DFT results

AlB2Ga3N6 (space group Amm2), pressure: 2 GPa | HSE06@PBE | computed smallest direct gap: 3.390 eV
Ba2BiO6Ta (space group R-3), [1-100] axis strained by +2%, remaining dimensions unchanged | DFT-PBE (remark: doubtful: the cells may differ in a second way, such as a distortion that only some of them made, so their differences needn't come from the stated change) | hole mass (harmonic mean over directions): 0.452 m_e | energy relative to the unstrained cell: 3.122 meV/atom | uniaxial stress, positive in tension: 3.663 GPa
B4Nb2TaW (space group R3m) | DFT-PBE | formation energy: -0.53 eV per atom
Bi2O3 (space group Fd-3m) | r²SCAN+D4 | volume: 17.4 Å³ per atom; vs lab value: Bi2O3 (P-421c): volume 16.91 Å³/atom (diffraction)